PBE0 predicts that Ca2ZrTiSi2O10 [P-1] has a calculated band gap of 5.85 eV. DFT-HSE06 gives K₂S₄Zn₃ [Ibam, orthorhombic] a calculated band gap of 3.77 eV. When K2S4Zn3 (P2/c) is measured, the band gap is 3.7 eV (powder, diffuse reflectance).